Simulation summary

Calculations on tetragonal BaCu$_2$O$_2$ (space group I4$_1$/amd, #141) with hybrid DFT (HSE06) yield a cell parameter a of 5.755 Å, a lattice parameter c of 10.06 Å, a density of 5.907 g/cm^3, a mean nearest-neighbor separation of 1.998 Å, a minimum first-shell coordination distance d$_{min}$ of Cu of 1.841 Å and a maximum distance from Cu to its first-shell neighbors of 1.841 Å. In experiments on it, a = 5.722, c = 10.064 Å (diffraction).

Calculations on cubic DyAuPd$_4$ (space group F-43m, #216) with DFT (r2SCAN) yield a mean density of states in a window of roughly ±0.2 eV centred on E$_F$ of 1.728 states/eV per atom, a spin polarisation of the electronic states near the Fermi level of -67.46 % and a maximum site-projected spin moment of 4.903 μ_B.